First-principles data

monoclinic HfPt2S10Ta2 in C2/m, ε_biax = +0.75% in the (100) plane; r²SCAN+D3(BJ) (remark: without LO-TO splitting); top zone-centre optical mode 375 cm⁻¹
trigonal AgAu2Cu9 in P-3m1; MACE-MPA-0 (machine-learned potential) (remark: without LO-TO splitting); top zone-centre optical mode 208 cm⁻¹
tetragonal As5Ga4In in I-4m2; GFN1-xTB (tight binding) (remark: without LO-TO splitting); top zone-centre optical mode 254 cm⁻¹
orthorhombic Al2Ga4N3P3 in C222; GGA-PBEsol (remark: without LO-TO splitting); top zone-centre optical mode 557 cm⁻¹
tetragonal Hf5Ni in P4/mmm; MACE-MPA-0 (machine-learned potential) (remark: without LO-TO splitting); top zone-centre optical mode 129 cm⁻¹
SrMgZnGa2 in I-4m2, +0.75% biaxial strain in the (110) plane; r²SCAN (remark: without LO-TO splitting); top zone-centre optical mode 244 cm⁻¹
In2Ga3N5 in I-4m2; SevenNet-l3i5 (machine-learned potential) (remark: without LO-TO splitting); top zone-centre optical mode 619 cm⁻¹
cubic AgLaYZn in F-43m; GGA-PBEsol (remark: without LO-TO splitting); top zone-centre optical mode 128 cm⁻¹
CaF2-type Al2Pt, sheared by +3.38% between the [001] and [110] axes; MEAM (force field) (remark: without LO-TO splitting); top zone-centre optical mode 409 cm⁻¹
SiO2 in C2; GGA-PBEsol (remark: without LO-TO splitting); top zone-centre optical mode 1174 cm⁻¹ [observed: SiO2 (P42/mnm): highest zone-centre phonon = 966.2 cm⁻¹ (Raman)]
AgCuF6 in R-3, +2.4% biaxial strain in the (11-20) plane, other dimensions held; HSE06 (remark: without LO-TO splitting); top zone-centre optical mode 546 cm⁻¹
rhombohedral Sb2Te3; vdW-DF2 (remark: without LO-TO splitting); top zone-centre optical mode 147 cm⁻¹ [observed: highest zone-centre phonon = 165.3 cm⁻¹ (rhombohedral layered tetradymite type, single crystal, 300 K, Raman spectroscopy)]